When Au₈Ni (space group I4/mmm, no. 139) is calculated with HSE06, the average volume per atom is 17 Å^3/atom.

When InSbS₃ (space group Pmn2₁, no. 31) is calculated with r2SCAN+D3(BJ), the average volume per atom is 25 Å^3/atom.

When SnIn₂Au (space group I-4m2, no. 119) is calculated with PBEsol, the average volume per atom is 23 Å^3/atom.

We ran PET-MAD-S 1.6 (machine-learned potential) on NaInS2 (space group P-3m1) and found that its average volume per atom is 21 Å^3/atom. Experiment gives NaInS2 (R-3m) a volume of 20.76 Å³/atom (diffraction).

We ran LDA on ordered LiGaS₁.₅Se₀.₅ (space group C2, no. 5) and found that its average volume per atom is 20 Å^3/atom.

When SrLiNaBr₄ (space group Cm, no. 8) (at a pressure of 2 GPa) is calculated with r²SCAN, the average volume per atom is 28 Å^3/atom.

When AlNaS₂ (space group C2/c, no. 15) is calculated with r²SCAN, the average volume per atom is 22 Å^3/atom.

We ran LDA on Ir₂Si (space group Fm-3m, no. 225) and found that its average volume per atom is 14 Å^3/atom.

We ran MS-PBEl on ordered Sn₀.₃₇₅Si₀.₆₂₅ (space group R3m, no. 160) and found that its average volume per atom is 26 Å^3/atom.

We ran rMS-RPBEl on magnesium germanium phosphide (space group I-42d, no. 122) and found that its average volume per atom is 22 Å^3/atom.

When Ru₅Ta (space group P-62m, no. 189) is calculated with HSE06, the average volume per atom is 14 Å^3/atom.

When NbCs₃Se₃Te (space group R3m, no. 160) is calculated with PBEsol, the average volume per atom is 40 Å^3/atom.

When GaZnScCa (space group F-43m, no. 216) is calculated with TPSS, the average volume per atom is 21 Å^3/atom.

We ran rigid-ion Morse (force field) on tetragonal rutile tin dioxide ((100) in-plane biaxial strain of -2.4%) and found that its average volume per atom is 12 Å^3/atom. In the lab, unstrained SnO2 (P42/mnm) shows a volume of 11.91 Å³/atom (diffraction).

When TiAs (space group P-6m2) (-3% biaxial strain in the (0001) plane) is calculated with MACE-MPA-0 (machine-learned potential), the average volume per atom is 17 Å^3/atom.

We ran AM05 on Al₂GaFe₃ (space group P4/mmm, no. 123) (remark: doubtful: the cell isn't fully relaxed) and found that its average volume per atom is 12 Å^3/atom.

We ran SevenNet-0 (machine-learned potential) on MoTaN (space group P4/nmm, no. 129) and found that its average volume per atom is 13 Å^3/atom. When MoTaN (P4/nmm) is measured, the volume is 12.34 Å³/atom (diffraction).

When AlZn₂Cu₃ (space group Cmmm, no. 65) is calculated with r2SCAN+D3(BJ)-ATM+SOC, the average volume per atom is 12 Å^3/atom.

When Rh₂TaMg (space group Fm-3m, no. 225) is calculated with HSE06, the average volume per atom is 15 Å^3/atom.

We ran SCAN+rVV10 on 1T-hafnium diselenide (at a pressure of 1.5 GPa) and found that its average volume per atom is 24 Å^3/atom.

We ran mBEEF on SnSc₂As (space group R-3m, no. 166) and found that its average volume per atom is 23 Å^3/atom.

We ran HISS on InSnRbBr₆ (space group P312, no. 149) and found that its average volume per atom is 40 Å^3/atom.

We ran r2SCAN+D3(BJ)-ATM on C14 WBe₂ (space group P6₃/mmc, no. 194) and found that its average volume per atom is 10 Å^3/atom.

When Sr2AgZn (space group Amm2) is calculated with r²SCAN, the average volume per atom is 32 Å^3/atom.

When Be₂PbSnSeTe₃ (space group Pm, no. 6) is calculated with HSE06, the average volume per atom is 28 Å^3/atom.

We ran PBEsol on NbBaP₂O₈ (space group C2/m, no. 12) (+0.75% [100] uniaxial strain) and found that its average volume per atom is 15 Å^3/atom.

When RhSrSi₃ (space group I4mm, no. 107) is calculated with PBEsol, the average volume per atom is 18 Å^3/atom.

When L12 InPt₃ (+1.2% [001] uniaxial strain) is calculated with HSE06, the average volume per atom is 16 Å^3/atom. In the lab, unstrained InPt3 (Pm-3m) shows a volume of 15.86 Å³/atom (diffraction).

We ran Tersoff (force field) on ordered Si₀.₅Ge₀.₅ (space group P-6m2, no. 187) ((0001) in-plane biaxial strain of -0.5%) and found that its average volume per atom is 21 Å^3/atom.

When Sr₂AsCl (space group R-3m, no. 166) ((0001) in-plane biaxial strain of +3%) is calculated with r2SCAN+rVV10, the average volume per atom is 31 Å^3/atom.

We ran PBEsol on Au₂MgSiSSe₃ (space group Cm, no. 8) and found that its average volume per atom is 23 Å^3/atom.

We ran r²SCAN on ordered Pb₂CdSe₂.₅Te₀.₅ (space group P-3m1, no. 164) ((0001) in-plane biaxial strain of +1.5%) and found that its average volume per atom is 28 Å^3/atom.